Simulation summary

montroydite (mercury monoxide) (Pnma, orthorhombic)
functional: rev-vdW-DF2
threshold energy for strong absorption (10 per micrometer): 2.455 eV
optical reflectance for 589 nm light: 23.87 %
refractive index at a wavelength of 589 nm: 2.885
imaginary part of the refractive index at 589 nm: 0.258
refractive index at a wavelength of 193 nm: 2.059
imaginary part of the refractive index at 193 nm: 1.195
experimental value: refractive index 2.5 (montroydite, at 589 nm)

ZnCd4S5 (I-4)
functional: mBJ
threshold energy for strong absorption (10 per micrometer): 4.089 eV
optical reflectance for 589 nm light: 14.26 %
refractive index at a wavelength of 589 nm: 2.214
imaginary part of the refractive index at 589 nm: 0.000
refractive index at a wavelength of 193 nm: 2.858
imaginary part of the refractive index at 193 nm: 1.000

monoclinic Cd₂Hg₂MgZn₅Se₁₀ (Pm, monoclinic)
functional: r2SCAN50
threshold energy for strong absorption (10 per micrometer): 4.332 eV
optical reflectance for 589 nm light: 16.09 %
refractive index at a wavelength of 589 nm: 2.339
refractive index at a wavelength of 193 nm: 2.784
imaginary part of the refractive index at 193 nm: 1.141

InGa2Al5N8 (C222)
functional: N12
threshold energy for strong absorption (10 per micrometer): 3.964 eV
optical reflectance for 589 nm light: 16.55 %
refractive index at a wavelength of 589 nm: 2.372
imaginary part of the refractive index at 589 nm: 0.000
refractive index at a wavelength of 193 nm: 2.792
imaginary part of the refractive index at 193 nm: 1.370

Ru2OsP12 (P1)
functional: r2SCAN meta-GGA
threshold energy for strong absorption (10 per micrometer): 2.045 eV
optical reflectance for 589 nm light: 43.28 %
refractive index at a wavelength of 589 nm: 4.777
imaginary part of the refractive index at 589 nm: 0.560
refractive index at a wavelength of 193 nm: 2.185
imaginary part of the refractive index at 193 nm: 2.990

tetragonal lead(II) titanate
functional: QSGW
threshold energy for strong absorption (10 per micrometer): 5.672 eV
optical reflectance for 589 nm light: 15.17 %
refractive index at a wavelength of 589 nm: 2.276
imaginary part of the refractive index at 589 nm: 0.000
refractive index at a wavelength of 193 nm: 3.259
imaginary part of the refractive index at 193 nm: 0.898
experimental value: refractive index 2.668 (ceramic, at 633 nm, 300 K, ellipsometry)

orthorhombic Sc₃InCr₂O₁₂ (Amm2, orthorhombic)
functional: DFT (PBEsol)
threshold energy for strong absorption (10 per micrometer): 2.584 eV
optical reflectance for 589 nm light: 23.82 %
refractive index at a wavelength of 589 nm: 2.907
imaginary part of the refractive index at 589 nm: 0.001
refractive index at a wavelength of 193 nm: 2.176
imaginary part of the refractive index at 193 nm: 1.163

tetragonal Cs₂NiBrCl₅ (I4mm, tetragonal), I at the Cl position (site 1 of 2), 5% I
functional: r2SCAN meta-GGA
threshold energy for strong absorption (10 per micrometer): 1.267 eV
imaginary part of the refractive index at 589 nm: 0.562
refractive index at a wavelength of 193 nm: 1.796
imaginary part of the refractive index at 193 nm: 0.003

orthorhombic La₂SSe₂ (Cmcm, orthorhombic)
functional: r2SCAN meta-GGA
threshold energy for strong absorption (10 per micrometer): 2.906 eV
optical reflectance for 589 nm light: 25.48 %
refractive index at a wavelength of 589 nm: 3.038
imaginary part of the refractive index at 589 nm: 0.039
refractive index at a wavelength of 193 nm: 1.824
imaginary part of the refractive index at 193 nm: 1.870

K3NaH4S4 (P1)
functional: DD-r2SCANH
threshold energy for strong absorption (10 per micrometer): 7.142 eV
optical reflectance for 589 nm light: 4.178 %
refractive index at a wavelength of 589 nm: 1.514
imaginary part of the refractive index at 589 nm: 0.000
refractive index at a wavelength of 193 nm: 1.802
imaginary part of the refractive index at 193 nm: 0.119

Sn4Hg2Se2STe3 (Pm)
functional: r2SCAN meta-GGA
threshold energy for strong absorption (10 per micrometer): 1.228 eV
optical reflectance for 589 nm light: 50.14 %
refractive index at a wavelength of 589 nm: 3.954
imaginary part of the refractive index at 589 nm: 2.679
refractive index at a wavelength of 193 nm: 1.376
imaginary part of the refractive index at 193 nm: 1.725

tetragonal Al₃PAs₂ (I4̄m2, tetragonal), neutral P self-interstitial, 30-atom cell
functional: r2SCAN meta-GGA
threshold energy for strong absorption (10 per micrometer): 2.709 eV
optical reflectance for 589 nm light: 29.71 %
refractive index at a wavelength of 589 nm: 3.380
imaginary part of the refractive index at 589 nm: 0.226
refractive index at a wavelength of 193 nm: 1.551
imaginary part of the refractive index at 193 nm: 2.843

cubic IrAsSe (P2₁3, cubic)
functional: HLE16
threshold energy for strong absorption (10 per micrometer): 1.704 eV
optical reflectance for 589 nm light: 56.65 %
refractive index at a wavelength of 589 nm: 5.928
imaginary part of the refractive index at 589 nm: 2.589
refractive index at a wavelength of 193 nm: 1.303
imaginary part of the refractive index at 193 nm: 1.724

triclinic Zn₄As₇P (P1, triclinic)
functional: DFT (PBEsol)
threshold energy for strong absorption (10 per micrometer): 1.618 eV
optical reflectance for 589 nm light: 42.94 %
refractive index at a wavelength of 589 nm: 4.407
imaginary part of the refractive index at 589 nm: 1.288
refractive index at a wavelength of 193 nm: 1.345
imaginary part of the refractive index at 193 nm: 2.570

cotunnite hafnium(IV) oxide (Pnma, orthorhombic)
functional: r2SCANh
threshold energy for strong absorption (10 per micrometer): 6.472 eV
optical reflectance for 589 nm light: 14.58 %
refractive index at a wavelength of 589 nm: 2.236
imaginary part of the refractive index at 589 nm: 0.000
refractive index at a wavelength of 193 nm: 2.912
imaginary part of the refractive index at 193 nm: 0.136
experimental value: HfO2 (phase not stated): refractive index 1.95 (infrared)

orthorhombic LiGaSeS (I2₁2₁2₁, orthorhombic)
functional: HSE06 hybrid DFT
threshold energy for strong absorption (10 per micrometer): 4.353 eV
optical reflectance for 589 nm light: 15.38 %
refractive index at a wavelength of 589 nm: 2.290
imaginary part of the refractive index at 589 nm: 0.000
refractive index at a wavelength of 193 nm: 2.779
imaginary part of the refractive index at 193 nm: 1.487